Mg2Pt5Si3 (space group Cmc21); r²SCAN; average volume per atom: 15.2 A^3/atom
SrLa4Bi5 (space group Immm, No. 71); r2SCAN+rVV10; average volume per atom: 36.8 A^3/atom
HgPaCl4 (space group Imma, No. 74); r2SCAN+rVV10; average volume per atom: 33.7 A^3/atom
YAu2In2 (space group Pmmn, No. 59); r²SCAN; average volume per atom: 23.3 A^3/atom
CaEu3Nb2O9 (space group P-3m1); r²SCAN; average volume per atom: 14.2 A^3/atom
ScZrCo2 (space group P4/mmm, No. 123); r²SCAN; average volume per atom: 16.1 A^3/atom
SrMgRu2Ge2 (space group P4mm, No. 99); r²SCAN; average volume per atom: 20.4 A^3/atom
DyCr6Ge6 (space group Amm2); r²SCAN; average volume per atom: 15.8 A^3/atom
Ag2Zn7Al2 (space group C2/m); r²SCAN; average volume per atom: 15.7 A^3/atom
Mn2ScS4 (space group P41, No. 76); r²SCAN; average volume per atom: 20.0 A^3/atom
AgCd (space group Pm-3m); r²SCAN; average volume per atom: 18.7 A^3/atom; vs experiment: volume 18.46 Å³/atom (diffraction)
Mg2In3TiS8 (space group R-3m, No. 166); r²SCAN; average volume per atom: 21.9 A^3/atom
ScMo6S8 (space group P1, No. 1); r²SCAN; average volume per atom: 18.5 A^3/atom
Pd7PtAu4 (space group P-1, No. 2); r²SCAN; average volume per atom: 15.8 A^3/atom
Pr2Co6Al19 (space group C2/m); r²SCAN; average volume per atom: 15.5 A^3/atom; vs experiment: volume 15.78 Å³/atom (diffraction)
BaAu2Sn2 (space group I4/mmm); r²SCAN; average volume per atom: 26.5 A^3/atom; vs experiment: BaAu2Sn2 (P4/nmm): volume 25.76 Å³/atom (273 K, diffraction)
Zr3Cu4P2 (space group P-62m, No. 189); r²SCAN; average volume per atom: 14.9 A^3/atom
Ti3Cu2 (space group I4/mmm); r²SCAN; average volume per atom: 14.7 A^3/atom
CrTh2N3 (space group Immm, No. 71); r²SCAN; average volume per atom: 14.6 A^3/atom
ScHf3V8 (space group Cm, No. 8); r²SCAN; average volume per atom: 17.0 A^3/atom
Ca2SnGeTe4 (space group P2/m); r2SCAN+rVV10; average volume per atom: 30.9 A^3/atom
NiMoO(PO4)2 (space group Pnma, No. 62); r2SCAN+U; average volume per atom: 13.0 A^3/atom
LaAgSi (space group Immm, No. 71); r²SCAN; average volume per atom: 23.6 A^3/atom
V13Fe3 (space group Amm2, No. 38); r²SCAN; average volume per atom: 12.7 A^3/atom